Computed values

## rhombohedral LaAlS3 (R-3c), uniaxial strain ∥ [1-100]: -1.5%
r²SCAN results
average volume per atom: 20 A^3/atom

## Zn2AlNO2 (Cmc21)
SevenNet-0+D3(BJ) (machine-learned potential) results
average volume per atom: 12 A^3/atom

## Mn2NiSn3 (Cmmm)
BEEF-vdW results
average volume per atom: 19 A^3/atom

## hexagonal Mn (P6_3/mmc), at 10 GPa, starting from the P63/mmc structure
LDA results
average volume per atom: 10 A^3/atom
experiment: Mn (I-43m) at ambient pressure: volume = 12.21 Å³/atom (298 K, diffraction)

## TiRu2Ni3Al4 (P4mm)
SevenNet-0 (machine-learned potential) results
average volume per atom: 13 A^3/atom

## trigonal NbW3Se7Te (P3m1), uniaxial strain ∥ [1-100]: +3%
HSE06+D3(BJ) results
average volume per atom: 20 A^3/atom

## rhombohedral CoNiGe2Si2 (R3m), at 5 GPa
r²SCAN results
average volume per atom: 13 A^3/atom

## monoclinic Cu4BeZnGe2Se6Te2 (Pm), ε_biax = -0.8% in the (001) plane
PBEsol results
average volume per atom: 22 A^3/atom

## orthorhombic Nb2Co2GeSi (Pmc2_1), at 4 GPa
PET-OMat-S (machine-learned potential) results
average volume per atom: 14 A^3/atom

## rhombohedral Zr5O8 (R-3m)
vdW-DF3-opt2 results
average volume per atom: 13 A^3/atom

## tetragonal Ni3Ga (I4/mmm), uniaxial strain ∥ [110]: -0.75%
r²SCAN results
average volume per atom: 11 A^3/atom

## Sc4BiSe3 (Cmmm)
SevenNet-0 (machine-learned potential) results
average volume per atom: 22 A^3/atom

## trigonal SrSiVSbO8 (P3)
mBEEF results
average volume per atom: 14 A^3/atom

## orthorhombic CBr2S4 (Pna2_1)
rVV10 results
average volume per atom: 24 A^3/atom

## triclinic Hf3ScGe4Sb4 (P-1)
r²SCAN results
average volume per atom: 21 A^3/atom

## CoZn6Pd (P4/mmm), at 5 GPa
r²SCAN results
average volume per atom: 13 A^3/atom

## HfTa2Fe3 (P4/mmm)
MACE-MPA-0 (machine-learned potential) results
average volume per atom: 15 A^3/atom

## orthorhombic IrRh2Fe3Co2 (Fmmm)
PBEsol results
average volume per atom: 12 A^3/atom

## WNiCoCu (F-43m)
r²SCAN results
remark: doubtful
average volume per atom: 12 A^3/atom

## trigonal Mo2Re2S3Te5 (P3m1)
rVV10 results
average volume per atom: 23 A^3/atom

## hexagonal Na2O (P6_3/mmc)
PBEsol results
average volume per atom: 22 A^3/atom
experiment: Na2O (Fm-3m): volume = 14.25 Å³/atom (diffraction)

## orthorhombic IrCr2SbO8 (Cmmm)
r²SCAN results
remark: doubtful
average volume per atom: 11 A^3/atom

## Sb2RuTiO6 (C2/m)
r²SCAN results
average volume per atom: 13 A^3/atom

## triclinic W2CoRh (P1), ordered P1 structure with 67% unlike-atom pairs
PBEsol results
average volume per atom: 14 A^3/atom